Relaxed structures from a DFT study of Ta on Y's site in YOF (R-3m)

They can include metastable forms and reference structures, such as a clean host or a free molecule. Learned potentials proposed many of the starting structures, and made any amorphous part.

A periodic cell (F22O22TaY21, charge -2), relaxed in r2SCAN with forces of up to 0.23 eV/Å left:
66
Lattice="7.5924 -6.5752 0 -7.5924 -2.1917 6.2998 -1.8981 -7.6711 -6.2998" pbc="T T T"
F 0.141 -8.915 -5.755
Y -1.924 -9.879 -4.594
Y 1.886 -9.87 -4.585
Y 3.931 -13.208 -4.418
O -1.65 -7.787 -4.375
O -0.054 -10.953 -3.964
O 3.732 -10.961 -3.999
O 1.905 -7.646 -4.032
O 1.88 -9.843 -2.352
O -0.017 -13.128 -2.255
O -5.752 -9.878 -2.313
O -1.88 -9.579 -2.303
O -0.103 -6.719 -2.323
O 5.677 -9.829 -2.236
Ta -2.084 -7.467 -2.211
O -3.884 -6.55 -1.858
Y -3.794 -10.878 -1.764
Y 3.78 -10.956 -1.733
Y -0.028 -10.873 -1.719
Y -5.717 -7.693 -1.717
Y 1.854 -7.688 -1.745
Y 5.675 -7.64 -1.706
Y -0.062 -4.448 -1.749
F -5.574 -12.046 -0.764
F -1.941 -11.924 -0.815
F -7.604 -8.788 -0.675
F 3.729 -8.772 -0.687
F -1.847 -5.596 -0.737
F 1.796 -5.518 -0.749
F -0.028 -2.197 -0.693
F 1.794 -11.89 -0.626
F -3.929 -8.887 -0.604
F 0.23 -8.877 -0.55
F -1.854 -14.109 0.615
F 3.65 -4.335 0.629
F -3.769 -11.01 0.735
F -0.121 -11.006 0.748
F 5.639 -7.714 0.664
F -5.72 -7.595 0.668
F 1.957 -7.6 0.729
F -3.736 -4.386 0.679
F -0.03 -4.396 0.664
F -1.911 -7.709 0.781
Y -3.78 -8.766 1.727
Y -0.036 -8.768 1.721
Y -7.571 -8.707 1.709
Y -5.698 -5.454 1.735
Y -1.904 -5.524 1.718
Y -1.934 -12.098 1.809
Y 3.807 -8.716 1.751
Y 1.91 -5.466 1.767
O -1.924 -9.873 2.345
O 1.883 -9.857 2.253
O -3.826 -6.568 2.299
O 0.017 -6.573 2.291
O -7.556 -6.536 2.332
O 3.779 -6.529 2.328
O -1.901 -3.321 2.31
O -3.811 -8.754 4.033
O -0.01 -8.758 4.015
O -5.7 -5.475 4.035
O -1.892 -5.509 3.973
Y -3.796 -6.562 4.577
Y -0.015 -6.556 4.564
Y -5.718 -3.303 4.556
F -1.891 -7.656 5.656

A periodic cell (F22O22TaY21, charge -2), relaxed in r2SCAN with forces of up to 0.22 eV/Å left:
66
Lattice="7.5924 -6.5752 0 -7.5924 -2.1917 6.2998 -1.8981 -7.6711 -6.2998" pbc="T T T"
F 0.15 -8.938 -5.748
Y -1.911 -9.906 -4.584
Y 1.897 -9.883 -4.563
Y 3.942 -13.234 -4.421
O -1.628 -7.821 -4.352
O 1.892 -14.193 -3.953
O 3.745 -10.989 -3.98
O 1.895 -7.647 -4.005
O -0.02 -10.955 -3.934
O -5.741 -9.887 -2.298
O 1.905 -9.851 -2.325
O 5.681 -9.812 -2.274
O -1.866 -9.638 -2.291
O -0.156 -6.724 -2.288
O -0.014 -13.142 -2.241
Ta -2.104 -7.545 -2.209
Y -3.788 -10.901 -1.763
O -3.822 -6.57 -1.779
Y 3.81 -10.959 -1.709
Y -0.006 -10.895 -1.701
Y -5.686 -7.698 -1.704
Y 1.854 -7.692 -1.731
Y 5.678 -7.642 -1.709
Y -0.056 -4.43 -1.736
F -5.563 -12.059 -0.751
F -1.934 -11.942 -0.759
F 1.8 -5.526 -0.782
F -7.584 -8.793 -0.657
F 3.752 -8.775 -0.676
F -0.034 -2.221 -0.687
F 1.805 -11.936 -0.63
F -3.887 -8.902 -0.611
F -1.838 -5.363 -0.62
F 0.237 -8.888 -0.54
F -1.852 -14.145 0.64
F 3.639 -4.344 0.632
F -1.906 -7.679 0.732
F 5.651 -7.712 0.666
F -5.698 -7.616 0.687
F 1.971 -7.59 0.728
F -3.798 -4.374 0.722
F 0.064 -4.395 0.709
F -3.781 -11.012 0.763
F -0.089 -11.019 0.762
Y -3.779 -8.764 1.73
Y -0.03 -8.762 1.727
Y -7.566 -8.716 1.726
Y -1.9 -5.527 1.722
Y -5.691 -5.449 1.749
Y -1.931 -12.097 1.796
Y 3.816 -8.717 1.765
Y 1.917 -5.467 1.788
O -1.913 -9.855 2.325
O 1.878 -9.842 2.274
O -7.554 -6.553 2.344
O -3.812 -6.574 2.312
O 0.017 -6.584 2.305
O -1.901 -3.337 2.3
O -3.805 -8.764 4.032
O -0.008 -8.762 4.035
O -5.691 -5.47 4.037
O -1.878 -5.508 3.993
Y -3.79 -6.568 4.587
Y -0.01 -6.566 4.579
Y -5.711 -3.303 4.569
F -1.895 -7.657 5.661

A periodic cell (F22O22TaY21, charge -4), relaxed in r2SCAN with forces of up to 0.37 eV/Å left:
66
Lattice="7.5924 -6.5752 0 -7.5924 -2.1917 6.2998 -1.8981 -7.6711 -6.2998" pbc="T T T"
F 0.126 -8.86 -5.741
Y -1.948 -9.88 -4.563
Y 1.888 -9.849 -4.612
Y 3.856 -13.192 -4.477
O -1.728 -7.759 -4.408
O 3.705 -10.919 -4.055
O -0.008 -10.951 -4.013
O 1.924 -7.654 -4.045
O 1.907 -9.852 -2.364
Ta -2.253 -7.438 -2.392
O -0.022 -13.131 -2.27
O -1.733 -9.705 -2.299
O -0.025 -6.809 -2.3
O 5.684 -9.789 -2.234
O -3.922 -6.503 -1.936
Y 3.818 -10.938 -1.758
Y -3.727 -10.736 -1.803
Y -5.69 -7.726 -1.757
Y -0.158 -4.58 -1.784
Y 0.005 -10.894 -1.74
Y 1.861 -7.709 -1.74
Y 5.687 -7.636 -1.715
F -5.584 -12.037 -0.754
F -1.932 -11.941 -0.788
F -7.609 -8.776 -0.678
F 3.746 -8.781 -0.679
F 1.788 -5.528 -0.749
F -0.029 -2.179 -0.675
F 1.806 -11.91 -0.605
F -1.895 -5.489 -0.583
F 0.287 -8.937 -0.512
F -3.9 -8.827 -0.545
F -1.853 -14.11 0.577
F 5.612 -7.706 0.61
F 3.645 -4.336 0.588
F -3.752 -10.973 0.711
F -5.724 -7.606 0.671
F 1.948 -7.611 0.723
F -3.793 -4.364 0.707
F -0.007 -4.389 0.671
F -0.112 -11.021 0.775
F -1.901 -7.706 0.869
Y -3.774 -8.771 1.745
Y -0.03 -8.775 1.719
Y -7.589 -8.708 1.74
Y -1.913 -5.524 1.735
Y -5.699 -5.446 1.741
Y 1.881 -5.449 1.742
Y -1.928 -12.147 1.812
Y 3.847 -8.69 1.785
O -1.917 -9.885 2.341
O 1.876 -9.85 2.276
O -3.835 -6.567 2.301
O 0.017 -6.574 2.289
O -7.529 -6.541 2.308
O 3.698 -6.51 2.279
O -1.91 -3.362 2.269
O -3.801 -8.743 4.039
O -0.01 -8.749 4.014
O -5.708 -5.482 4.035
O -1.893 -5.5 3.983
O -3.893 -2.233 4.021
Y -3.803 -6.538 4.572
Y -0.013 -6.534 4.557
Y -5.735 -3.324 4.567
F -1.882 -7.647 5.617

A periodic cell (F22O22TaY21, charge -3, atomic moments summing to 0.8 μB), relaxed in r2SCAN with forces of up to 0.18 eV/Å left:
66
Lattice="7.5924 -6.5752 0 -7.5924 -2.1917 6.2998 -1.8981 -7.6711 -6.2998" pbc="T T T"
F 0.107 -8.859 -5.722
Y -1.935 -9.873 -4.562
Y 1.885 -9.847 -4.608
Y 3.849 -13.185 -4.495
O -1.728 -7.754 -4.361
O -0.02 -10.962 -4.013
O 3.705 -10.936 -4.028
O 1.92 -7.64 -4.042
O 1.898 -9.837 -2.367
O -0.009 -13.134 -2.266
O -1.736 -9.668 -2.299
Ta -2.219 -7.411 -2.32
O -0.034 -6.786 -2.311
O 5.679 -9.818 -2.225
O -3.933 -6.481 -1.941
Y -3.731 -10.756 -1.787
Y -5.686 -7.729 -1.753
Y -0.118 -4.539 -1.762
Y 0 -10.892 -1.733
Y 3.785 -10.918 -1.741
Y 1.861 -7.702 -1.73
Y 5.69 -7.643 -1.707
F -1.935 -11.944 -0.808
F -5.587 -12.032 -0.742
F -7.608 -8.784 -0.676
F 3.743 -8.775 -0.672
F -1.887 -5.618 -0.669
F 1.799 -5.516 -0.731
F -0.029 -2.191 -0.676
F 1.822 -11.869 -0.603
F 0.265 -8.918 -0.521
F -3.939 -8.846 -0.532
F -1.853 -14.114 0.599
F 5.63 -7.706 0.634
F 3.693 -4.354 0.616
F -3.744 -10.993 0.724
F -5.742 -7.584 0.662
F 1.953 -7.615 0.727
F -3.737 -4.374 0.693
F -0.043 -4.4 0.655
F -0.121 -11.031 0.767
F -1.899 -7.727 0.834
Y -0.026 -8.78 1.726
Y -7.586 -8.71 1.728
Y -5.7 -5.456 1.74
Y -1.908 -5.53 1.731
Y 1.888 -5.459 1.745
Y -1.933 -12.134 1.816
Y -3.771 -8.773 1.754
Y 3.844 -8.701 1.781
O 1.886 -9.862 2.268
O -7.539 -6.551 2.334
O -3.834 -6.571 2.3
O 0.019 -6.577 2.291
O 3.724 -6.507 2.284
O -1.886 -3.351 2.297
O -1.916 -9.893 2.355
O -0.01 -8.754 4.018
O -5.71 -5.489 4.044
O -1.894 -5.511 3.979
O -3.884 -2.235 4.008
O -3.8 -8.745 4.05
Y -3.796 -6.54 4.574
Y -0.005 -6.539 4.558
Y -5.728 -3.322 4.567
F -1.878 -7.653 5.656

A periodic cell (F22O22TaY21, charge -1, atomic moments summing to 0.9 μB), relaxed in r2SCAN with forces of up to 0.12 eV/Å left:
66
Lattice="7.5924 -6.5752 0 -7.5924 -2.1917 6.2998 -1.8981 -7.6711 -6.2998" pbc="T T T"
F 0.057 -8.814 -5.639
Y 1.893 -9.875 -4.56
Y 3.81 -13.232 -4.504
Y -1.955 -9.831 -4.505
O -1.794 -7.619 -4.237
O 3.793 -10.981 -4.013
O 1.891 -7.643 -3.971
O 0.007 -10.935 -3.949
O 0.002 -13.166 -2.257
O 1.929 -9.857 -2.314
O 5.693 -9.824 -2.33
O -0.298 -6.765 -2.276
O -5.741 -9.887 -2.245
O -1.785 -9.83 -2.163
O -3.704 -6.485 -2.15
Ta -2.142 -7.816 -2.122
Y -3.79 -10.918 -1.758
Y 0.055 -10.971 -1.69
Y 3.816 -10.903 -1.7
Y -5.63 -7.691 -1.747
Y 1.835 -7.698 -1.712
Y 5.686 -7.653 -1.727
Y -0.06 -4.418 -1.702
F 1.78 -5.544 -0.782
F -5.649 -12.062 -0.689
F -1.921 -12.016 -0.697
F 1.905 -12.043 -0.68
F -7.576 -8.767 -0.661
F 3.767 -8.76 -0.68
F -3.703 -8.722 -0.742
F -0.038 -2.218 -0.667
F -1.893 -5.206 -0.568
F 0.237 -8.91 -0.546
F -1.872 -7.651 0.626
F -1.865 -14.172 0.661
F -3.81 -10.917 0.7
F -5.642 -7.673 0.661
F 5.649 -7.698 0.657
F 1.954 -7.61 0.738
F -3.867 -4.356 0.739
F 0.074 -4.367 0.736
F 3.706 -4.395 0.661
F -0.011 -11.062 0.753
Y -1.908 -12.065 1.733
Y -7.545 -8.753 1.695
Y -3.771 -8.753 1.745
Y -0.004 -8.746 1.726
Y -1.898 -5.517 1.717
Y 3.83 -8.733 1.793
Y -5.693 -5.463 1.774
Y 1.878 -5.454 1.78
O -1.895 -9.84 2.288
O 1.877 -9.849 2.32
O -3.802 -6.579 2.31
O -0.003 -6.581 2.316
O 3.756 -6.522 2.32
O -1.905 -3.361 2.295
O -7.574 -6.626 2.355
O -3.801 -8.768 4.02
O -0.017 -8.757 4.047
O -5.706 -5.483 4.041
O -1.902 -5.495 4.025
Y -3.794 -6.571 4.585
Y -0.009 -6.565 4.593
Y -5.727 -3.3 4.594
F -1.912 -7.666 5.669
